DFT results

Formula & Space group & System & Method & Result & experiment \\
\hline
Y2IrAlH12 & R3m & - & r2SCANh & density 4.32 g/cm³; energy above competing phases 44 meV/atom & - \\
Ag$_2$NOF$_7$ & P1 & (20-1) face & r2SCAN+rVV10 & surface energy 0.3 J/m² & - \\
Al$_4$Pt & C2/m & - & r2SCAN & net moment 0.0 μB per atom & - \\
CoGa & R-3m & - & r2SCAN & energy of formation -0.2 eV per atom & CoGa (B2, Pm-3m): formation enthalpy -71 kJ/mol \\
CrFeRb$_4$O$_8$ & Pmn2$_1$ & - & r2SCAN+U & bulk modulus 29 GPa & - \\
TiSnGe2Se6 & No. 146 & - & r2SCAN+rVV10 & net moment 0.0 μB per atom & - \\
GaInLi$_2$Te$_4$ & I-4 & - & r2SCAN+rVV10 & net moment 0.0 μB per atom & - \\
NaAsS2 & Cc & - & r2SCAN+rVV10 & energy of formation -0.7 eV per atom & - \\
ordered Mg$_{0.2}$Zn$_{0.8}$S & I-4 & - & r2SCAN+rVV10 & shear modulus 31 GPa; Young's modulus 82 GPa & - \\
MnMgB$_{24}$C$_4$ & Imm2 & - & r2SCAN & net moment 0.0 μB per atom & - \\
Ba2Ni2Cu & P63mc & - & anisotropic Eliashberg theory in r2SCAN & superconducting temperature by anisotropic Eliashberg theory in r2SCAN, with any correction for spin-orbit coupling 0.0 K & - \\
Ba2La2HgZnTl2 & P-4m2 & - & r2SCAN & net moment 0.0 μB per atom & - \\
LuAuSn & F-43m & temperature: 300 & Boltzmann equation in PET-MAD, on a structure that the potential relaxed and DFT didn't & share of the lattice thermal conductivity that is tunnelling between modes at 300 K by the Boltzmann equation in a learned potential 0.90 %; share of the heat-carrying phonons' scattering that is by four-phonon collisions at 300 K by the Boltzmann equation in a learned potential 6.5 %; free path beyond which half of the heat is carried at 300 K by the Boltzmann equation in a learned potential 69.7 nm; lattice thermal conductivity along a at 300 K by the Boltzmann equation in a learned potential 7.18 W/(m K); lattice thermal conductivity along b at 300 K by the Boltzmann equation in a learned potential 7.18 W/(m K); lattice thermal conductivity along c at 300 K by the Boltzmann equation in a learned potential 7.18 W/(m K) & thermal conductivity 9 W/(m K) (polycrystal, 300 K, less the electrons' part, flash diffusivity with Dulong-Petit heat capacity) \\
NaMgScTeSe2 & R3m & - & HSEsol & energy of formation -1.5 eV per atom & - \\
CdAuCs$_6$ & Amm2 & (010) face & r2SCAN+rVV10 & work function 2.1 eV & - \\
ZnBeTe2 & P-4m2 & - & G0W0 with spin-orbit coupling & calculated band gap 2.7 eV & - \\
Li2Zr3N4 & R-3m & - & r2SCAN & width of the clear window above the lowest plasmon 0.24 eV; width of the hyperbolic range of photon energy 0.96 eV; chroma C* 50; lightness L* 85; redness a* 10; yellowness b* 49 & - \\
NaCl-type scandium monobismuthide & - & - & G₀W₀@r2SCAN & lifetime of electrons at 2 eV by G0W0 12.0 fs; inelastic mean free path of electrons at 2 eV by G0W0 2.5 nm; inelastic mean free path of electrons at 5 eV by G0W0 1.3 nm; lifetime of holes at 2 eV by G0W0 11.5 fs; inelastic mean free path of holes at 2 eV by G0W0 5.2 nm & - \\
Bi$_2$Sn$_2$PbAu$_3$Pt$_2$Sc$_5$ & Imm2 & - & HSE06 & volume 23 Å³ per atom & - \\
Mo$_2$W$_2$Ta$_5$B$_2$ & Cmmm & (111) face & r2SCAN & work function 4.7 eV & - \\
Ba2CaWO6 & R-3 & - & r2SCAN+U & energy of formation -3.1 eV per atom & - \\
CrLu$_2$SbO$_7$ & Imma & - & r2SCAN+U & energy of formation -2.9 eV per atom & - \\
HgAsP & R3m & - & HSE06 & calculated least direct gap 1.57 eV & - \\
β-manganese monosulfide & F-43m & (110) face & r2SCAN+rVV10 & ionization potential 5.8 eV & - \\